Computed values

crystal	space group	system	functional	mean atomic volume [Å3/atom]	measured
wurtzite indium arsenide	-	-4.5% biaxial strain in the (0001) plane	revPBE	28	unstrained InAs (F-43m): volume 27.79 Å³/atom (diffraction)
Cs4SnS4	P-43m	-	PBE	40	-
ordered Hf₀.₇₅Zr₀.₂₅O₂	I-42m	-	PBE	11	-
cesium cadmium manganese fluoride (Cs₄CdMn₃F₁₂)	R-3m	-	PBE+U	19	-
ordered Mg₀.₅Zn₀.₅O	P3m1	-	PBEsol	12	-
lead magnesium oxide (Pb₃MgO₄)	P4/mmm	-	PBEsol	17	-
Na-Au-Bi compound NaAu₄Bi₂	R-3m	-	MACE-MPA-0 (machine-learned potential)	23	-
In2GaN3	Pm	-	PET-MAD-S 1.6 (machine-learned potential)	14	-
NaMoSO	R3m	-	PBEsol	13	-
GeBi₂Sb₂Te₇	P-3m1	-3% uniaxial strain along [11-20]	rev-vdW-DF2	32	-
tantalum vanadium oxide (TaVO₅)	I4mm	-	PBEsol	17	TaVO5 (Pnma): volume 16.19 Å³/atom (diffraction)
Li₂AsPS₆	Cm	+3% biaxial strain in the (100) plane	PET-OMat-S+D3(BJ) (machine-learned potential)	21	-
PdSe (palladium(II) selenide)	P6₃/mmc	-	PBE	19	PdSe (P42/mbc): volume 19.50 Å³/atom (153 K, diffraction)
Ta₂Mo₂Ge₃Si₅	Amm2	-	r2SCAN	15	-
tetradymite-type Sb₂SeTe₂	-	+3% biaxial strain in the (0001) plane	PBE+D3(BJ)	30	unstrained Sb2SeTe2 (R-3m): volume 30.32 Å³/atom (302 K, diffraction)
cubic BaZrO3	Pm-3m	-1.5% biaxial strain in the (001) plane	CHGNet 0.3.0+D3(BJ) (machine-learned potential)	15	unstrained BaZrO3 (Pm-3m): volume 14.73 Å³/atom (diffraction)
barium titanium iridium silicide (BaTiIr₆Si₄)	P6/mmm	-	PBEsol	16	-
Co-Au-Cu-Sn compound CoAuCu₂Sn₄	P3m1	at 3 GPa	CHGNet 0.3.0 (machine-learned potential)	19	-
rocksalt indium phosphide	-	-	GFN1-xTB (tight binding)	20	InP (F-43m): volume 25.03 Å³/atom (diffraction)
potassium bismuth niobium oxide (K₂BiNbO₆)	Fm-3m	at 2 GPa	PET-OMat-S (machine-learned potential)	14	-
fcc copper	-	+2% uniaxial strain along [111]	r2SCAN	12	unstrained Cu (Fm-3m): volume 11.81 Å³/atom (diffraction)
Fe2RhPd3Ni2	Pmmm	-	LDA	12	-
ordered Si₀.₅Ge₀.₅	P3m1	-	GFN1-xTB (tight binding)	23	-
molybdenum cobalt silicide (MoCoSi)	P-62m	-0.75% uniaxial strain along [11-20]	PET-MAD-S 1.6 (machine-learned potential)	12	-